formula & space group & case & functional & volume [Å³ per atom] & measured \\
\hline
Pd3 Rh2 & R-3m & at 2 GPa & GGA-PBEsol & 14.0 & - \\
ordered LaP0.8Sb0.2 & C2/m & -1% biaxial strain in the (001) plane & PET-OMat-S (machine-learned potential) & 28.7 & - \\
Y3GaSe2 & C2/c & - & r²SCAN & 24.7 & - \\
ordered Si0.8Ge0.2S0.2Se1.8 & Cm & - & r2SCAN+D3(BJ) & 21.5 & - \\
Ba2 H2 S1 & I4/mmm & - & PET-MAD-S 1.6 (machine-learned potential) & 22.8 & - \\
Ge3 Ti1 & Cmcm & - & PET-MAD-S 1.6 (machine-learned potential) & 16.7 & - \\
Co1 Cu3 & Pm-3m & - & EAM (force field) & 11.6 & - \\
UCoAl4 & P-62m & +2% uniaxial strain along [0001] & GGA-PBEsol & 16.1 & unstrained UCoAl4 (P-62m): volume = 16.61 Å³/atom (293 K, diffraction) \\
Mn2Rh3Ge & P-3m1 & - & r²SCAN & 13.8 & - \\
In1 Sc1 Sn1 & Cmcm & - & GGA-PBEsol & 22.5 & - \\
In1 Pd4 Sn1 & Cmmm & - & HSE & 16.6 & - \\
Cu2 Ga1 Mn1 & Fm-3m & started as I4/mmm & r2SCAN-L & 13.0 & - \\
Ti2S3Te & P3m1 & at 6 GPa & LDA+SOC & 17.4 & - \\
Sr3Al3Si2SbO14 & P321 & +0.75% biaxial strain in the (0001) plane & GGA-PBEsol & 12.8 & - \\
niggliite (PtSn) & - & - & HISS+SOC & 19.9 & volume = 19.78 Å³/atom (diffraction) \\
stannite Cu2HgSnS4 & - & -1% biaxial strain in the (001) plane & GGA-PBEsol & 20.7 & - \\